Crystal & Symmetry & measured & Theory & Cell volume per atom [Å^3/atom] \\
\hline
CsTl2CrTe3 & P1, No. 1 & - & DFT-r2SCAN & 36.9 \\
AgTcO(PO4) & C2/c, No. 15 & - & DFT-r2SCAN & 12.0 \\
Li2MoO4 & Fddd & Li2MoO4 (R-3): volume 13.49 Å³/atom (150 K, diffraction) & DFT-PBE & 15.9 \\
NaCuFe2Te4 & Cm & - & DFT-r2SCAN & 30.2 \\